Calculated properties

crystal  symmetry  system  measured  functional  remark  result
marshite (copper monoiodide)  -  r2SCAN+rVV10 optimized structure  band gap = 3.12 eV (γ, zincblende, direct)  CAM-B3LYP  -  calculated energy band gap 5.46 eV
rock-salt thulium(II) telluride  -  4f states included as valence states  -  GGA-PBE  -  magnetization M 0.56 μB per atom
BT4 (BaTi₄O₉)  Pmmn, orthorhombic  -  band gap = 3.7 eV  r²SCAN0  -  calculated energy band gap 5.59 eV
spinel zinc gallium oxide  -  -  -  revPBE  -  highest phonon frequency as q → 0 including the nonanalytic term 647 cm^-1
BaAl₄Se₇  Pc, monoclinic  -  -  RPBE  -  a 7.840 angstrom; b lattice parameter 6.773 angstrom; c-axis length 15.300 angstrom; β 120.73 deg
Pb₄Ga₄GeS₁₂  P4̄2₁c, tetragonal  -  band gap = 2.35 eV (optical spectrum)  rev-vdW-DF2  -  calculated energy band gap 2.16 eV
lanthanum copper oxysulfide (LaCuOS)  P4/nmm, tetragonal  -  a = 3.996, c = 8.517 Å (powder, X-ray diffraction)  DFT-LDA  -  a 3.899 angstrom; c-axis length 8.299 angstrom
RhGa₃  P4₂/mnm, tetragonal  -  a = 6.481, c = 6.527 Å (powder XRD)  SCAN  -  a 6.444 angstrom; c-axis length 6.574 angstrom
gamma-indium(II) selenide  R3m, rhombohedral  -  band gap = 1.32 eV (rhombohedral, indirect)  HSE06 hybrid DFT  -  calculated energy band gap 1.53 eV
zinc-blende gallium monophosphide  -  -  volume = 20.24 Å³/atom (diffraction)  PBE+D3  -  atomic volume 20.2 A^3/atom
tetragonal bismuth(III) oxyiodide  P4/nmm, tetragonal  -  volume = 24.34 Å³/atom (295 K, diffraction)  RPBE  it relaxed far from the starting structure  atomic volume 31.8 A^3/atom
trilead tetraoxide (Pb₃O₄)  P4₂/mbc, tetragonal  -  a = 8.815, c = 6.565 Å (minium)  r²SCAN+rVV10  -  a 8.815 angstrom; c-axis length 6.596 angstrom
NaFeO2  Pna21  -  formation enthalpy = -698.3 kJ/mol (orthorhombic, 298 K)  LAK  -  formation energy from the elements -1.94 eV per atom
dysprosium orthovanadate (DyVO₄)  I4₁/amd, tetragonal  -  -  HSE06 hybrid DFT  -  formation energy from the elements -3.16 eV per atom
α-strontium metatantalate  -  -  -  r2SCAN meta-GGA  -  E_coh 7.16 eV per atom
rutile NiF2  P42/mnm  -  -  LAK  in its own antiferromagnetic order  magnetization M 0.00 μB per atom